C4H6ClN3O4 (P21/c): calculated and measured properties

Volume. Calculations give 9.63 Å³/atom with r²SCAN+rVV10. Experiment gives 10.40 Å³/atom (298 K, diffraction).